Simulation summary

According to PBE, V2FeB4 (space group Immm) (NSP calculation) has a formation energy per atom of -0.50 eV atom⁻¹.

According to r2SCAN, LuFe2Ga2 (space group I4/mmm) has a formation energy per atom of -0.29 eV atom⁻¹.

At the r2SCAN level, Pd3Zn4 (space group C2/m) shows a formation energy per atom of -0.49 eV atom⁻¹.

At the r²SCAN+U+rVV10 level, KNiO2 (space group C2/m) shows a formation energy per atom of -1.22 eV atom⁻¹.

According to r²SCAN+rVV10, PbSbF7 (space group P-1) has a formation energy per atom of -2.61 eV atom⁻¹.

According to r²SCAN+D4, (PCl3)(BrCl) (space group P1) has a formation energy per atom of -0.57 eV atom⁻¹.

At the r²SCAN+U+rVV10 level, Mn2ZrSi4O12 (space group P4/nbm) shows a formation energy per atom of -3.01 eV atom⁻¹.

According to PBE0, zircon-type lutetium(III) phosphate has a formation energy per atom of -3.15 eV atom⁻¹. Experiment gives it a formation enthalpy of -1956 kJ/mol (powder, 298.15 K, oxide-melt solution calorimetry).

According to r2SCAN, Y2Fe2Co9Ni6 (space group R-3m) has a formation energy per atom of -0.16 eV atom⁻¹.

At the r²SCAN+U level, Cs2MgNiO4 (space group I-4) shows a formation energy per atom of -1.52 eV atom⁻¹.

At the HSE06 level, LiTl2InF6 (space group Fm-3m) shows a formation energy per atom of -2.41 eV atom⁻¹.

At the r²SCAN+U level, NiFeAlO4 (space group P4122) shows a formation energy per atom of -2.15 eV atom⁻¹.